First-principles data

With r2SCAN+rVV10, we obtain for IrY2I2 in P-3m1 a volume of 31.0 Å³ per atom.

Calculations on BeCa2Si3 in P3m1 with r2SCAN yield a volume of 19.9 Å³ per atom.

With r2SCAN+rVV10, we obtain for Ga5Te6Cl3 in Pm a volume of 35.2 Å³ per atom.

With r2SCAN+rVV10, we obtain for YBr4O(ClO2) in Pc a volume of 23.1 Å³ per atom.

Calculations on SrO2 in Pnma with r2SCAN+rVV10 yield a volume of 14.8 Å³ per atom. Measurements on SrO2 (I4/mmm) find a volume of 13.76 Å³/atom (diffraction).

With r2SCAN, we obtain for Th5Y2O13 in R3m a volume of 14.9 Å³ per atom.

With r2SCAN+rVV10, we obtain for Tl4BaAs2 in Cmmm a volume of 29.5 Å³ per atom.

With r2SCAN, we obtain for KVO3 in Amm2 a volume of 14.0 Å³ per atom. As measured, KVO3 (Pbcm) has a volume of 15.87 Å³/atom (diffraction).

With r2SCAN, we obtain for Zn3Ni2Y4 in P2/m a volume of 20.5 Å³ per atom.

Calculations on stibioclaudetite (SbAsO3) in P21/c with HSE06+D3 yield a volume of 16.0 Å³ per atom. When it is measured, the volume is 16.33 Å³/atom (diffraction).

Calculations on Al3Li5Si2P2 in P-4m2 with HSE06 yield a volume of 16.6 Å³ per atom.

With r2SCAN, we obtain for ThPoO4 in I41/a a volume of 14.2 Å³ per atom.

With r2SCAN, we obtain for HfCuLiS3 in Cmc21 a volume of 17.6 Å³ per atom.

With r2SCAN+rVV10, we obtain for AgGe2P3 in Cc a volume of 20.7 Å³ per atom.

With r2SCAN, we obtain for BeKB3N4 in Pmm2 a volume of 13.5 Å³ per atom.

With r2SCAN, we obtain for TiLi2O3 in Imm2 a volume of 8.7 Å³ per atom. Experiment gives TiLi2O3 (C2/c) a volume of 8.86 Å³/atom (diffraction).

Calculations on Ga2Cu2Sr in I4/mmm with r2SCAN yield a volume of 18.8 Å³ per atom.

Calculations on ZrCl4 in P2/c with r2SCAN+D4 yield a volume of 28.3 Å³ per atom. In experiments on it, the volume is 27.82 Å³/atom (diffraction).

With PBE, we obtain for PdTi6I in Pm-3 a volume of 17.0 Å³ per atom.

Calculations on WS2 in P63/mmc with HSE06+D3 yield a volume of 16.8 Å³ per atom. Measurements on it find a volume of 17.68 Å³/atom (diffraction).

Calculations on Hf3SbTe3 in P63/m with PBEsol yield a volume of 28.6 Å³ per atom.

With PBE, we obtain for CaY3Si in Pm-3m a volume of 34.3 Å³ per atom.

Calculations on Pt2MgLi in Fm-3m with r2SCAN yield a volume of 14.1 Å³ per atom.

Calculations on RbIrO3 in Cmcm with r2SCAN yield a volume of 13.8 Å³ per atom.